{"compound": "Au3InBi", "space_group": "P3m1", "system": "+1% biaxial strain in the (0001) plane", "method": "r2SCAN", "density of states N(E) averaged over approximately E_F ± 0.2 eV [states/eV per atom]": 0.322, "mean biaxial stress (tension positive) [GPa]": 1.101}
{"compound": "tetragonal Sr3Lu2O5Te", "space_group": "P4/mmm, #123", "system": "lattice fixed to that of Sr3Sc2O5Te", "method": "AM05", "calculated minimum direct band gap [eV]": 2.159}
{"compound": "hexagonal ordered Si0.5Sn0.5", "space_group": "P63mc, #186", "system": "+2% (0001) biaxial strain", "method": "GFN1-xTB (tight binding)", "lowest optical-branch frequency at the BZ center (negative for an imaginary mode) [1/cm]": 23.95}
{"compound": "tetragonal Cr2Rh5Pt", "space_group": "I4/mmm, #139", "method": "PBEsol+DMFT", "calculated E_gap [eV]": 0.0}
{"compound": "cubic TiPtPb", "space_group": "F-43m, #216", "system": "lattice fixed to that of HfPtPb", "method": "HSE06", "isotropic aggregate V_P [km s⁻¹]": 3.738, "shear sound speed (polycrystalline) [km s⁻¹]": 1.960, "θ_D^el [K]": 233.3}
{"compound": "hexagonal TlCuSe", "space_group": "P63/mmc, #194", "method": "PET-OMAD-S (machine-learned potential)", "bulk modulus [GPa]": 48}
{"compound": "hexagonal Ti4AlC2Se", "space_group": "P-6m2, #187", "method": "r2SCAN", "formation energy [eV per atom]": -1.0}
{"compound": "rhombohedral Hf3VC3N", "space_group": "R3m, #160", "method": "SG4", "density of states N(E) averaged over approximately E_F ± 0.2 eV [states/eV per atom]": 0.230}
{"compound": "trigonal ordered Cs0.5Rb0.5CdSb0.5P0.5", "space_group": "P-3m1, #164", "method": "PBEsol", "G_H [GPa]": 15.42, "isotropic Young's modulus in the Voigt–Reuss–Hill (VRH) scheme [GPa]": 38.63, "second-order elastic constant C11 [GPa]": 69.06, "second-order elastic constant C12 [GPa]": 30.99, "second-order elastic constant C13 [GPa]": 8.59, "second-order elastic constant C33 [GPa]": 29.92}
{"compound": "monoclinic Pd3RhNi", "space_group": "Cm, #8", "method": "mBEEF", "density of states N(E) averaged over approximately E_F ± 0.2 eV [states/eV per atom]": 0.908, "spin polarisation near the Fermi level [%]": -51.28, "largest single-site spin moment (m_max) [Bohr magnetons]": 1.178}
{"compound": "Mn3Si", "space_group": "P63/mmc", "system": "spins up-up-down", "method": "r2SCAN", "remark": "doubtful", "cell volume per atom [A^3/atom]": 13, "lab value": "Mn3Si (Fm-3m): volume 11.71 Å³/atom (diffraction)"}
{"compound": "LiLuF4", "space_group": "I41/a", "system": "started as C2/c", "method": "PBEsol", "calculated minimum direct band gap [eV]": 7.202, "lab value": "band gap 11.0 eV (scheelite)"}